Computed values

According to rev-vdW-DF2, a free-standing 2D crystal of Ni2SbPS6 (No. 157) (2 monolayers) has a net magnetization of 0.20 μB/atom.
According to DFT (PBEsol), NiPdCoFe3 (No. 38) has a net magnetization of 1.71 μB/atom.
At the RPBE level, FeTa (No. 221) shows a net magnetization of 0.46 μB/atom.
According to DFT (PBEsol), a (111)-oriented slab of Ni3Cu (thickness ≈ 8 Å) has a net magnetization of 0.38 μB/atom.
At the DFT (PBEsol) level, the (100) surface of FeMoSi2 (P21) (9.3 Å film) shows a net magnetization of 0.26 μB/atom.
At the WC level, fcc Co shows a net magnetization of 1.62 μB/atom. In experiments on it, the saturation moment per atom is 1.7 μB (fcc, bulk phase value).
At the DFT (PBE) level, the (110) surface of IrCo3 (Cmc21) (4.4 Å film) shows a net magnetization of 1.70 μB/atom.
According to DFT-LDA, NiCoFe2(110) (No. 123) (t_film = 6.0 Å) has a net magnetization of 1.91 μB/atom.
At the PBE+U level, CrLi2F6 (No. 136) shows a net magnetization of 0.22 μB/atom.
At the PW91+U level, ZnMnCdTe3(010) (No. 44) (t_film = 4.4 Å) shows a net magnetization of 0.83 μB/atom.
According to DFT (PBEsol), the (110) surface of ferrite (Fe) (t_film = 16.0 Å) has a net magnetization of 2.29 μB/atom.
At the DFT (PBE) level, NiCrTe2(11-20) (No. 164) (t_film = 8.0 Å) shows a net magnetization of 0.68 μB/atom.
At the DFT (PBE) level, FeScO3 (No. 155) (remark: not the ground state) shows a net magnetization of 1.00 μB/atom.
At the DFT (PBE) level, NiFe (P-6m2) shows a net magnetization of 1.57 μB/atom. When Fe0.5Ni0.5 (alloy, Fm-3m) is measured, the saturation moment per atom is 1.69 μB (experimental value quoted from Swartzendruber et al.).
According to SCAN, CoMn (No. 123) has a net magnetization of 1.23 μB/atom.
At the DFT (PBEsol) level, NiFe2(10-11) (No. 164) (t_film = 9.9 Å) shows a net magnetization of 1.98 μB/atom.